First-principles data

Task: estimate the PBE result for Ba3Cd2Sb4 (No. 12) (-1% uniaxial strain along [010]).
Answer: unit-cell parameter a 18.17 angstrom, cell length b 4.883 angstrom, unit-cell parameter c 7.863 angstrom, D_calc 5.771 g/cm3, ⟨d_NN⟩ 3.133 angstrom and shortest Ba–neighbor distance in the first coordination shell 3.488 angstrom
In the lab, Ba3Cd2Sb4 (C2/m) shows a = 17.835, b = 4.867, c = 7.684 Å (120 K, X-ray diffraction, on the paper's own axes).